With DFT (PBEsol), we obtain for L12 Pt3Ga (Pm-3m) an electronic DOS in a window of about ±0.4 eV centered on the Fermi energy of 0.573 states/eV per atom.

With BLYP, we obtain for tetragonal TiNbAl₂ (P4/mmm, no. 123) (superlattice, 1/1 stacking) an electronic DOS in a window of about ±0.4 eV centered on the Fermi energy of 0.740 states/eV per atom, a Hill-averaged shear modulus GH of 56.10 GPa, a Young's modulus E in the Hill approximation of 145.1 GPa, an elastic tensor component C11 of 222.5 GPa, an elastic tensor component C12 of 52.79 GPa and an elastic tensor component C13 of 82.65 GPa.

Calculations on tetragonal Nb₂MoCu (P4/mmm, no. 123) with PET-OMat-S (machine-learned potential) yield an enthalpy of formation of 0.02 eV atom⁻¹.

Calculations on monoclinic Ti₆InSn (P2₁/m, no. 11) (superlattice, 2/2 stacking) with DFT (r2SCAN) yield an electronic DOS in a window of about ±0.4 eV centered on the Fermi energy of 1.014 states/eV per atom.

Calculations on monoclinic PNBrCl (Cm, no. 8) (superlattice, 1/1 stacking) with PET-MAD-S 1.6+D3(BJ) (machine-learned potential) yield an average volume per atom of 24.9 Å3/atom.

With DFT (r2SCAN), we obtain for Hf2Ti3Rh (R-3m) an average volume per atom of 17.9 Å3/atom.

With PET-OMat-S (machine-learned potential), we obtain for tetragonal LaAg₂Al₂ (I4/mmm, no. 139) an elastic tensor component C44 of 31.98 GPa, a Poisson's ratio νH in the Hill approximation of 0.343, a longitudinal wave velocity of the polycrystalline aggregate of 4.179 km s⁻¹, an isotropic aggregate VS of 2.045 km s⁻¹ and a ΘD (elastic) of 245.0 K.

Calculations on tetragonal TaAgCu₂ (I4/mmm, no. 139) with SevenNet-0 (machine-learned potential) yield a bulk elastic modulus of 171 GPa.

With PET-OMat-S (machine-learned potential), we obtain for tetragonal Ir₂CoNi (I4̄m2, no. 119) an elastic tensor component C44 of 159.5 GPa, a Poisson's ratio νH in the Hill approximation of 0.274, a longitudinal wave velocity of the polycrystalline aggregate of 4.976 km s⁻¹, an isotropic aggregate VS of 2.775 km s⁻¹ and a ΘD (elastic) of 394.9 K.

Calculations on orthorhombic Ag₂ScInS₄ (P222₁, no. 17) (superlattice, 2/2 stacking) with PET-MAD-S 1.6 (machine-learned potential) yield a Hill-averaged shear modulus GH of 9.06 GPa, a Young's modulus E in the Hill approximation of 25.74 GPa, a Poisson's ratio νH in the Hill approximation of 0.421, a longitudinal wave velocity of the polycrystalline aggregate of 3.934 km s⁻¹, an isotropic aggregate VS of 1.453 km s⁻¹ and a ΘD (elastic) of 169.4 K.

With DFT (PBEsol), we obtain for CoAg2NiAl4 (Pmmm) a longitudinal wave velocity of the polycrystalline aggregate of 5.602 km s⁻¹, an isotropic aggregate VS of 2.876 km s⁻¹ and a ΘD (elastic) of 400.8 K.

Calculations on trigonal PdTeSe (P3̄m1, no. 164) (superlattice, 4/4 stacking) with DFT (LDA) yield an average volume per atom of 21.1 Å3/atom.

Calculations on a freestanding sheet of PbZnSe₂ with hybrid DFT (HSE06) yield a theoretical electronic band gap of 1.07 eV.

Calculations on trigonal TiCo₂AsP (P3̄m1, no. 164) (superlattice, 2/2 stacking) with mBEEF (remark: doubtful: it includes the strain energy of another functional's geometry) yield an enthalpy of formation of -0.61 eV atom⁻¹.

With DFT (PBEsol), we obtain for monoclinic LaGdTa₂O₈ (P2, no. 3) (superlattice, 1/1 stacking) a hole effective mass (harmonic mean over directions) of 1.984 m0 and a largest single-site spin moment (m_max) of 6.785 Bohr magnetons.

Calculations on CsAlAsH (P3m1) with hybrid DFT (HSE06) yield a theoretical electronic band gap of 2.69 eV.

With hybrid DFT (HSE06), we obtain for rhombohedral Hf₄C₂TeSe (R3m, no. 160) (superlattice, 1/1 stacking) an average volume per atom of 16.6 Å3/atom.

Calculations on tetragonal silver gallium sulfide (P4̄m2, no. 115) with DFT (r2SCAN) yield an average volume per atom of 21.4 Å3/atom. As measured, AgGaS2 (I-42d) has a volume of 21.30 Å³/atom (diffraction).

With DFT (LDA), we obtain for Ba2MgCu3Sb4 (P-4m2) (remark: doubtful: it includes the strain energy of another functional's geometry) an enthalpy of formation of -0.53 eV atom⁻¹.

Calculations on FePdNi4 (P-3m1) (1 + 1 superlattice) with DFT (r2SCAN) yield an electronic DOS in a window of about ±0.4 eV centered on the Fermi energy of 1.093 states/eV per atom, a spin polarization ratio near the Fermi energy of -72.49 % and a largest single-site spin moment (m_max) of 3.078 Bohr magnetons.

Calculations on tetragonal Ta₂MoFe (P4/mmm, no. 123) with DFT (PBEsol) yield a bulk elastic modulus of 240 GPa.

Calculations on B31 nickel monosilicide with PET-OMat-S (machine-learned potential) yield an average volume per atom of 12.1 Å3/atom. Experiment gives it a volume of 12.15 Å³/atom (diffraction).

With mTASK, we obtain for InAl2PSb2 (Imm2) an electron effective mass of 0.22 m0.

With DFT (PBEsol), we obtain for trigonal ZnPd₃Cu₂ (P3̄m1, no. 164) an electronic DOS in a window of about ±0.4 eV centered on the Fermi energy of 0.269 states/eV per atom.

With PET-MAD-S 1.6 (machine-learned potential), we obtain for tetragonal AgGa₃As₂Se₂ (P4̄m2, no. 115) an elastic tensor component C44 of 30.94 GPa, a Poisson's ratio νH in the Hill approximation of 0.297, a longitudinal wave velocity of the polycrystalline aggregate of 4.163 km s⁻¹, an isotropic aggregate VS of 2.238 km s⁻¹ and a ΘD (elastic) of 258.2 K.

With hybrid DFT (HSE06), we obtain for monoclinic HZO (P2₁, no. 4) (superlattice, 2/2 stacking) a theoretical electronic band gap of 5.27 eV.

With DFT (PBEsol), we obtain for rhombohedral Hg₄SrBiAs (R3m, no. 160) (superlattice, 1/1 stacking) an enthalpy of formation of -0.22 eV atom⁻¹.

With DFT (PBEsol), we obtain for monoclinic Pd₄Al₃Ga₃ (P2/m, no. 10) (superlattice, 1/1 stacking) an electronic DOS in a window of about ±0.4 eV centered on the Fermi energy of 0.246 states/eV per atom.

With PET-OMAD-S (machine-learned potential), we obtain for HfPd2Cu (P4/mmm) an average volume per atom of 15.1 Å3/atom.

With v2-sregTM, we obtain for Fe4Pt6CoNi (P4/mmm) (1 + 1 superlattice) an electronic DOS in a window of about ±0.4 eV centered on the Fermi energy of 0.843 states/eV per atom, a spin polarization ratio near the Fermi energy of -46.94 % and a largest single-site spin moment (m_max) of 3.016 Bohr magnetons.

Calculations on TaVIr2 (P4/mmm) (1 + 1 superlattice) with SOGGA yield an electronic DOS in a window of about ±0.4 eV centered on the Fermi energy of 0.826 states/eV per atom.

Calculations on orthorhombic NbPt₂ (Immm, no. 71) with rMS-RPBEl (remark: doubtful: it includes the strain energy of another functional's geometry) yield an enthalpy of formation of -0.77 eV atom⁻¹.